Task: estimate the DFT-PBEsol result for CuAlTe2 (copper aluminium ditelluride) (P3m1, no. 156) ((0001) in-plane biaxial strain of +1%).
Answer: average volume per atom 27.4 Å³/atom

Q: What does DFT-r2SCAN give for CoIrMo2 (P3m1, no. 156)?
A: The volumetric mass density is 12.87 g/cm³, the average nearest-neighbour interatomic distance is 2.635 angstrom, the a-axis lattice constant is 2.729 angstrom, the c is 8.862 angstrom and the mean bond length between the Ir site and its 12 nearest neighbours is 2.698 angstrom.

Task: estimate the DFT (LDA) result for Hf2GeO6 (Immm) (remark: doubtful: it includes the strain energy of another functional's geometry).
Answer: formation energy from the elements -2.97 eV atom⁻¹

Task: estimate the rigid-ion Morse (force field) result for ordered Sr0.5Ca0.5O (P-6m2, no. 187).
Answer: average volume per atom 15.3 Å³/atom

Task: estimate the DFT-PBEsol result for NiPt2ZrSi4 (Pm, no. 6).
Answer: lowest zone-center optical phonon frequency (negative if imaginary) 56.93 cm^-1

Task: estimate the PBE0 result for double perovskite GdBa2SbO6.
Answer: magnetic moment per atom 0.70 μ_B/atom

Task: estimate the DFT-PBE result for hexagonal CsMgCl3 (P63/mmc) (remark: without LO-TO splitting).
Answer: maximum zone-center phonon frequency (no LO-TO splitting) 362 cm^-1

Task: estimate the PW91 result for ZrZnP (P-62m).
Answer: DOS within ~0.2 eV of E_F 0.573 states/eV per atom

Task: estimate the DFT-PBE result for Ba2LaRuO6 (C2/m) (at 5 GPa).
Answer: average volume per atom 15.4 Å³/atom
Experimentally, Ba2LaRuO6 (P-1) at ambient pressure has a volume of 15.59 Å³/atom (diffraction).

Q: What does PET-OMAD-S (machine-learned potential) give for AlCuRu2 (Pmn2_1, no. 31) ((001) in-plane biaxial strain of +3%)?
A: The average volume per atom is 13.4 Å³/atom.

Q: What does PW91 give for LaAlO3 (lanthanum aluminium oxide) (P3m1, no. 156) (remark: doubtful: it includes the strain energy of another functional's geometry)?
A: The formation energy from the elements is -2.76 eV atom⁻¹.
As measured, La2Al2O6 (R-3c) has a formation enthalpy of -3588 kJ/mol, or -3.7185 eV/atom (298 K).

Task: estimate the DFT-PBEsol result for Sn2TlCsCl6 (P4/mmm, no. 123).
Answer: theoretical band-gap energy 0.55 eV